First-principles data

| Compound | Space group | System | Method | Mean atomic volume [Å3/atom] | measured |
|---|---|---|---|---|---|
| cubic NaH | Fm$\bar{3}$m, #225 | - | GGA-PBEsol | 13.8 | volume = 14.53 Å³/atom (diffraction) |
| SiSn | P63mc | - | PET-OMAD-S (machine-learned potential) | 26.9 | - |
| hexagonal ThCs$_2$F$_6$ | P$\bar{6}$2m, #189 | - | SevenNet-0 (machine-learned potential) | 20.1 | - |
| PbFe2TiO6 | R3 | -0.5% biaxial strain in the (0001) plane | SevenNet-l3i5 (machine-learned potential) | 11.9 | - |
| hexagonal Zn$_2$ScSe$_3$F | P$\bar{6}$m2, #187 | - | PET-OMAD-S (machine-learned potential) | 17.1 | - |
| Al2PAs | R3m | +3% uniaxial strain along [0001] | GGA-PBE | 22.6 | - |
| AgCu5Al2 | R-3m | - | r²SCAN | 12.9 | - |
| trigonal Sn$_3$S$_2$Se | P$\bar{3}$m1, #164 | - | PET-OMAD-S (machine-learned potential) | 24.5 | - |